Computed values

- L10 MnPd: PBEsol cell volume per atom 14.2 A^3/atom [lab value: volume 14.84 Å³/atom (diffraction)]
- Mn₂S₄Sn [Cmmm]: LDA cell volume per atom 18.1 A^3/atom
- Ag₈Au₂InSb [C2/m]: HSE06 cell volume per atom 18.6 A^3/atom
- OZr₂ [P3̄m1]: AM05 cell volume per atom 15.7 A^3/atom